Computed values

| formula | symmetry | system | expt. | theory | remark | calculated minimum direct band gap [eV] |
|---|---|---|---|---|---|---|
| α-CsCl | - | - | band gap 8.3 eV (CsCl type, mostly low-temperature values) | GW (G₀W₀@PBE) | - | 7.949 |
| cubic KTaO$_{3}$ | Pm-3m, no. 221 | - | smallest direct gap 4.35 eV (single crystal, spectroscopic ellipsometry) | HSE06 hybrid DFT | - | 4.167 |
| ilmenite-type LiNbO3 | R-3 | -1.2% biaxial strain in the (0001) plane | unstrained LiNbO3 (R3c): smallest direct gap 4.3 eV (single crystal, 298 K, direct transition) | HSE06@PBE | - | 5.935 |
| cubic KCaHfNbO$_{6}$ | F-43m, no. 216 | - | - | PBE0@PBE | - | 5.101 |
| monoclinic ordered In$_{0.25}$Ga$_{0.25}$Al$_{0.5}$P | Cm, no. 8 | - | - | GGA-PBE | - | 1.769 |
| monoclinic ordered CdS$_{0.5}$Se$_{0.25}$Te$_{0.25}$ | Cm, no. 8 | - | - | HSE06@PBE | - | 1.179 |
| tetragonal HfGeO$_{4}$ | P-4m2, no. 115 | pressurized to 3 GPa | - | PBE0@PBE | - | 3.540 |
| rutile SnO$_{2}$ | P4$_{2}$/mnm, no. 136 | +2% (001) biaxial strain, out-of-plane dimension fixed | unstrained SnO2 (P42/mnm): band gap 3.64 eV | GGA-PBEsol | doubtful: the gap is so narrow that the bands may be crossed or inverted | 0.105 |
| monoclinic InGaO$_{3}$ | Cm, no. 8 | -1.6% isotropic strain within the (010) plane | unstrained InGaO3 (β-Ga2O3 type, C2/m): band gap 3.3 eV (approximate) | HSE06+D4 | - | 3.293 |
| cubic Ge$_{3}$N$_{4}$ | I-43d, no. 220 | - | - | PBE0@PBE | - | 3.748 |
| monoclinic SbSI | P2$_{1}$/m, no. 11 | -0.5% uniaxial deformation along [100] | unstrained SbSI (phase not stated): smallest direct gap 2.03 eV (thermoabsorption) | HSE06@PBE | - | 2.093 |
| tetragonal KAlF$_{4}$ | I-4m2, no. 119 | strained +3% in shear between [100] and [001] | - | HSE06+D3(BJ)-ATM | - | 8.614 |